DFT results

According to SCAN+rVV10, L12 ScIr<sub>3</sub> [No. 221] has an average volume per atom of 14.5 Å3/atom.
At the rVV10 level, AlSeCl7 [P1] (at 4 GPa) (remark: without LO-TO splitting) shows a top zone-centre optical mode of 535 1/cm.
At the r²SCAN-L level, MoCoPt<sub>2</sub> [No. 63] (remark: doubtful: it includes the strain energy of another functional's geometry) shows a mixing energy relative to MoCo<sub>3</sub> and MoPt<sub>3</sub> in the P63/mmc structure of -0.855 meV atom⁻¹.
At the HSE06 hybrid DFT level, Ba3BeN2S [P4/mmm] shows an average volume per atom of 24.2 Å3/atom.
At the r2SCAN meta-GGA level, BaMg2O3 [Immm] (remark: without LO-TO splitting) shows a top zone-centre optical mode of 532 1/cm.
According to DFT (PBEsol), YAl<sub>2</sub>S<sub>3</sub> [No. 164] has an elastic stiffness c33 of 144.5 GPa, an elastic stiffness c44 of 71.76 GPa, a VRH Poisson's ratio of 0.217, a v<sub>L</sub> (polycrystal) of 6.513 km/s, a speed of sound (shear waves, polycrystal) of 3.916 km/s and a Debye temperature from elastic constants of 497.0 K.
At the r2SCAN meta-GGA level, rhenium triboride [No. 166] shows an average DOS within approximately ±0.2 eV of the Fermi level of 0.325 states/eV per atom.
In experiments on BAs (F-43m), the thermal conductivity is 1500 W/(m K) (295 K, nanosecond TDTR). In experiments on BAs (zincblende, F-43m), the thermal conductivity is 11.4 W/(cm K), or 1140 W/(m K) and the thermal conductivity is 1000 W/(m K) (single crystal, grown by chemical vapor transport). According to PET-OMat-S (machine-learned potential), BAs [R-3m] has a mean κ<sub>lat</sub> (T = 300 K) of 177.1 W/m-K, a lattice thermal conductivity κ<sub>⊥</sub> (normal to c) at 300 K of 201.6 W/m-K, a lattice contribution to the c-axis thermal conductivity at 300 K of 128.2 W/m-K and an isotopically pure lattice thermal conductivity κ<sub>pure</sub> at 300 K, averaged over x, y and z of 180.6 W/m-K.
At the PET-OMat-S (machine-learned potential) level, SrCr<sub>2</sub>C<sub>2</sub> [No. 139] ((001) in-plane biaxial strain of +0.5%) (remark: without LO-TO splitting) shows a top zone-centre optical mode of 585 1/cm.
At the r2SCAN meta-GGA level, RbBeAs [No. 187] shows a lattice parameter a of 3.899 angstrom, a unit cell dimension c of 5.569 angstrom, a ρ of 3.837 g/cm3 and an average nearest-neighbor distance of 2.694 angstrom.
According to DFT (PBEsol), Mg<sub>2</sub>ZnO<sub>3</sub> [No. 129] has an average volume per atom of 9.5 Å3/atom.
According to r2SCAN meta-GGA, AuNCO [No. 148] (at 4 GPa) has a static dielectric constant ε<sub>0</sub> of 7.0.
At the HSE06 hybrid DFT level, ZnIn<sub>3</sub>PSe<sub>4</sub> [No. 1] shows a calculated band gap of 1.87 eV.
According to r2SCAN meta-GGA, CdSnO2 [I-42d] has a softest optical mode frequency at q = 0 (negative if unstable) of -221.7 1/cm.
According to HSEsol, Zr<sub>2</sub>Ta<sub>2</sub>CN [No. 10] has an average DOS within approximately ±0.2 eV of the Fermi level of 0.351 states/eV per atom.
According to HLE17, PtSiS [No. 29] has a calculated band gap of 0.99 eV.